According to DFT (r2SCAN), Ti3Mo3Co7 [R3m] (-0.75% biaxial strain in the (11-20) plane) has a volume of 12.4 Å³ per atom. According to PET-OMAD-S (machine-learned potential), YSc₄N₅ [R3̄m] has a bulk modulus of 195 GPa. According to DFT-PBE, ZrSi₇C₈ [P3m1] (keeping the GeSi₇C₈ lattice) has an electron effective mass of 0.89 m_0. At the r²SCAN+D3(BJ) level, AlB₃N₂P₂ [Cm] shows a volume of 12.1 Å³ per atom. At the DFT-PBE level, Cr₆GaPb [Pm3̄] shows an average DOS within approximately ±0.2 eV of the Fermi level of 0.810 states/eV per atom. When TlPbI3 (Cmcm) is measured, the volume is 40.81 Å³/atom (diffraction). According to BLYP, TlPbI₃ [Pm3̄m] has a volume of 55.2 Å³ per atom. According to DFT-PBE, GaAlS3 [C2/m] (remark: doubtful) has a directional harmonic mean hole mass ⟨1/m_h*⟩⁻¹ of 0.464 m_0. According to DFT-PBEsol, NbV [Pm3̄m] has a calculated band-gap energy of 0.00 eV. According to rev-vdW-DF2, a sheet of GeSc2Te4 (+1.2% biaxial strain in its plane) (remark: doubtful) has a work function φ of 5.05 eV. Measurements on BP (F-43m) find a smallest direct gap of 4.25 eV (film, photo- and electroreflectance). According to PBE0, c-BP has a calculated direct band gap of 5.077 eV. According to PBE+D3(BJ), Ge2CO2 [I-4m2] (remark: doubtful) has a directional harmonic mean hole mass ⟨1/m_h*⟩⁻¹ of 0.644 m_0. According to HSEsol, Bi₂YAlO₆ [P4/mmm] has a calculated band-gap energy of 0.69 eV.